First-principles data

orthorhombic ordered Ge0.75Si0.25O2 (space group No. 65), +1.5% (100) biaxial strain / GGA-PBE / softest optical mode frequency at q = 0 (negative if unstable) 172.0 cm-1 / mean high-frequency relative permittivity 4.394 / directionally averaged long-wavelength refractive index 2.096
tetragonal ordered Ge0.5Sn2.5N4 (space group No. 82) / HSE06@PBE / calculated minimum vertical band gap 0.809 eV
lonsdaleite silicon / GGA-PBE / calculated band gap 0.4 eV [experiment: band gap = 1.2 eV (4-layer polytype, optical transmission)]
tetragonal EuPb3 (space group No. 123), +3.6% shear deformation between [110] and [001] / MACE-MPA-0 (machine-learned potential) / strain energy 2.714 meV/atom / shearing stress 0.790 GPa
tetragonal TaV4Si3 (space group No. 140) / r²SCAN / volume 14 Å³/atom
KCsClI (space group P4/mmm) / WC / conduction-band effective mass 0.40 m_e
trigonal Na3BrI2 (space group No. 164), +3% biaxial strain in (0001), no Poisson relaxation / PBE0@PBE / calculated band gap 5.0 eV
HfTaN2 (space group P-6m2), at 4 GPa / GGA-PBEsol / a 3.003 angstrom / cell length c 5.489 angstrom / calculated density 15.01 g/cm³ / mean nearest-neighbour distance 2.198 angstrom / shortest Hf nearest-neighbour distance 2.238 angstrom / longest Hf–neighbour distance in the first coordination sphere 2.238 angstrom